Q: What does EAM (force field) give for Ag₂Cu₅ (space group I4/mmm, No. 139) (input symmetry Immm) (remark: doubtful: it relaxed to a cell whose proportions differ from the given one's by over 8%)?
A: The volume is 13.3 Å³/atom.

Q: What does HSE06+BSE give for Ba3MgTa2O9 (space group P-3m1)?
A: The refractive index at 589 nm with excitons is 2.188.

Q: What does r2SCAN give for Sc3Zn4Si4 (space group Immm) (-3.6% uniaxial strain along [010])?
A: The density of states within about 0.4 eV of the Fermi level is 0.405 states/eV per atom, the energy relative to the unstrained cell is 9.005 meV/atom and the uniaxial stress, positive in tension is -4.817 GPa.

Task: estimate the PBEsol result for NiTi (space group P31m) (-1% uniaxial strain along [0001]).
Answer: lattice constant a 7.190 Å, lattice constant c 5.233 Å, density 6.797 g/cm³, mean distance to the nearest neighbour 2.458 Å, shortest distance from Ni to its first shell of neighbours 2.411 Å and longest distance from Ni to its first shell of neighbours 2.822 Å
Experiment gives unstrained NiTi (phase not stated) a density of 6.45 g/cm³ (near-equiatomic alloy).

Q: What does revTPSS give for Ga₃InAlN₅ (space group R3m, No. 160)?
A: The electron effective mass is 0.26 m_e.

Q: What does HSE06 give for SrNiF₄ (space group Cmcm, No. 63)?
A: The magnetic moment is 0.33 μB/atom.

Q: What does PBEsol give for CuNi₂AuIn₂ (space group Cmmm, No. 65) (-3% uniaxial strain parallel to [001])?
A: The density of states within about 0.2 eV of the Fermi level is 0.495 states/eV per atom, the energy relative to the unstrained cell is 5.701 meV/atom and the uniaxial stress, positive in tension is -1.582 GPa.

Q: What does PET-OMat-S+D3(BJ) (machine-learned potential) give for SnSiN2 (space group Ima2) (at 10 GPa)?
A: The volume is 11.8 Å³/atom.

Q: What does r²SCAN+D3(BJ) give for CdI2-type silicon disulfide (external pressure of 8 GPa)?
A: The volume is 15.8 Å³/atom.
When SiS2 (I-42d) at ambient pressure is measured, the volume is 21.34 Å³/atom (diffraction).

Task: estimate the vdW-DF-C09 result for AuGaGeSe₄ (space group I4̄, No. 82).
Answer: electron effective mass 0.07 m_e

Task: estimate the HSE06 result for LaCe₂SnO (space group P4/mmm, No. 123) (remark: doubtful).
Answer: volume 25.1 Å³/atom

Q: What does r²SCAN+D3(BJ) give for C5H5NO3S (space group P21/c) (at 2 GPa)?
A: The volume is 8.8 Å³/atom.
As measured, C5H5NO3S (P21/c) at ambient pressure has a volume of 10.26 Å³/atom (298 K, diffraction).

Task: estimate the SevenNet-l3i5 (machine-learned potential) result for La₃Cu₄Ge₄ (space group I4̄3m, No. 217).
Answer: bulk modulus 74 GPa

Task: estimate the r2SCAN result for LaYO₃ (lanthanum yttrium oxide) (space group Imma, No. 74).
Answer: lattice constant a 6.007 Å, lattice constant b 8.672 Å, lattice constant c 5.936 Å, density 5.924 g/cm³ and mean distance to the nearest neighbour 2.262 Å

Q: What does HSE06 give for ZrMo₅ (space group Cmmm, No. 65)?
A: The density of states within about 0.2 eV of the Fermi level is 0.372 states/eV per atom, the shear modulus (Hill average) is 105.6 GPa, the Young's modulus (Hill average) is 276.3 GPa, the Poisson's ratio (Hill average) is 0.309, the longitudinal speed of sound in a polycrystal is 6.256 km/s and the transverse speed of sound in a polycrystal is 3.291 km/s.

Task: estimate the PBEsol result for MgMn₂Pt₉ (space group P4/mmm, No. 123).
Answer: magnetic moment 0.66 μB/atom

Task: estimate the r2SCAN result for CdSnO3 (space group R-3c) (+2% biaxial strain in the (0001) plane).
Answer: volume 12.7 Å³/atom

Q: What does PBEsol give for AlGaS₂Te (space group Pmm2, No. 25)?
A: The volume is 25.0 Å³/atom.

Task: estimate the HSE06+D3 result for C₁₄H₈Fe₂N₆O₄S₄ (space group P1̄, No. 2) (external pressure of 4 GPa).
Answer: lattice constant a 7.436 Å, lattice constant b 8.033 Å, lattice constant c 8.201 Å, density 2.279 g/cm³, mean distance to the nearest neighbour 1.256 Å and shortest distance from Fe to its first shell of neighbours 1.736 Å
As measured, C14H8Fe2N6O4S4 (P-1) has a = 7.395, b = 8.274, c = 9.153 Å (single crystal, 273 K, single-crystal X-ray diffraction, on the paper's own axes).

Q: What does PBEsol give for BaAgBi (space group P6₃/mmc, No. 194) (biaxially strained by -1.5% in the (112̄0) plane)?
A: The computed band gap is 0.00 eV.

Q: What does r2SCAN give for TlNiAlF6 (space group P312) (+1.2% biaxial strain in the (0001) plane)?
A: The electron effective mass is 5.36 m_e.

Task: estimate the PET-OMat-S (machine-learned potential) result for Zr₅Mo₂ (space group I4/mmm, No. 139).
Answer: volume 20.8 Å³/atom

Task: estimate the PBEsol result for CuTlS₂ (space group P4̄m2, No. 115).
Answer: volume 21.8 Å³/atom
Measurements on CuTlS2 (I-42d) find a volume of 21.87 Å³/atom (diffraction).

Task: estimate the PET-OMat-S (machine-learned potential) result for BaSrNiVO₆ (space group F4̄3m, No. 216).
Answer: lowest optical phonon at the zone centre (negative if imaginary) -55.99 cm⁻¹

Q: What does CHGNet 0.3.0 (machine-learned potential) give for L12 CrPt₃ (space group Pm3̄m, No. 221) (biaxially strained by +1.5% in the (110) plane)?
A: The energy relative to the unstrained cell is 4.036 meV/atom and the mean in-plane stress, positive in tension is 2.856 GPa.

Task: estimate the r2SCAN result for KSmO₂ (space group R3̄m, No. 166) (+2.25% strain along [112̄0], no Poisson relaxation).
Answer: largest spin moment on one atom 4.872 μB

Task: estimate the r²SCAN+D3(BJ) result for 1T'-TaTe2 (space group C2/m) (-3% biaxial strain in the (100) plane).
Answer: density of states within about 0.2 eV of the Fermi level 0.335 states/eV per atom, energy relative to the unstrained cell 11.87 meV/atom and mean in-plane stress, positive in tension -2.584 GPa

Q: What does r2SCAN give for IrCo2RuSi4 (space group Pmmm)?
A: The volume is 11.8 Å³/atom.

Q: What does PBEsol give for ScPd2Ga4 (space group R-3m) (+2% uniaxial strain along [11-20])?
A: The density of states within about 0.2 eV of the Fermi level is 0.329 states/eV per atom, the energy relative to the unstrained cell is 2.249 meV/atom and the uniaxial stress, positive in tension is 2.234 GPa.

Q: What does PBEsol+SOC give for CsGdTe₂ (space group P6₃/mmc, No. 194)?
A: The hole mass (harmonic mean over directions) is 0.321 m_e, the largest spin moment on one atom is 6.722 μB and the largest orbital moment on one atom, in size is 0.079 μB.

Q: What does r2SCAN give for In₂Ga₂AsSb₃ (space group R3̄m, No. 166) (-2.25% strain along [0001], no Poisson relaxation)?
A: The mean distance to the nearest neighbour is 2.817 Å, the shortest distance from In to its first shell of neighbours is 2.816 Å and the longest distance from In to its first shell of neighbours is 3.066 Å.

Task: estimate the rVV10 result for C₁₈H₁₀Cl₂O₂S₂ (space group P1̄, No. 2) (-3.6% strain along [100], no Poisson relaxation) (remark: without LO-TO splitting).
Answer: highest zone-center phonon 3136 cm-1